Calculations on Pb8SSe7 (Pmmm) with LDA (VWN) yield a calculated smallest direct gap of 0.234 eV.

With HSE06@PBE, we obtain for a freestanding sheet of germanium monosulfide (-1.5% uniaxial strain along the shortest lattice vector) a calculated smallest direct gap of 2.565 eV.

Calculations on BiLi₂NbO₆ (R3̄) (+0.75% [0001] uniaxial strain) with PBE0@PBE yield a calculated smallest direct gap of 3.960 eV.

With revPBE, we obtain for In2Sc4AlN7 (Imm2) a calculated smallest direct gap of 1.194 eV.

With DFT-r2SCAN, we obtain for sinoite (disilicon dinitride oxide) ((001) biaxial strain, ε = -1.5%) a calculated smallest direct gap of 5.864 eV.

With DFT-PBE, we obtain for As₃Ga₇P₄ (R3m) a calculated smallest direct gap of 0.797 eV.

Calculations on Mg2SeS (P-4m2) with DFT-PBEsol yield a calculated smallest direct gap of 2.705 eV.

With DFT-PBE, we obtain for AlGa₂NP₂ (Imm2) a calculated smallest direct gap of 0.376 eV.

Calculations on O₉Pb₃TiZr₂ (Amm2) (-4.5% biaxial (100) strain at constant perpendicular cell length) with r2SCAN0 (remark: doubtful: the step to a band edge, which was taken from another method's bands, may not hold here) yield a calculated smallest direct gap of 5.024 eV.

With WC, we obtain for zinc telluride (F4̄3m) ((001) biaxial strain, ε = +2.4%) a calculated smallest direct gap of 0.735 eV. In the lab, unstrained ZnTe (cubic, F-43m) shows a band gap of 2.2 eV (298 K).

Calculations on Au₄Li₁₂O₁₁S (Amm2) with PBE0@PBE yield a calculated smallest direct gap of 3.734 eV.

Calculations on TaO2F (P42/mmc) (at 6 GPa) with DFT-PBE yield a calculated smallest direct gap of 2.554 eV. Measurements on TaO2F (perovskite-type with empty A site, Pm-3m) at ambient pressure find a band gap of 4.1 eV (powder, diffuse reflectance).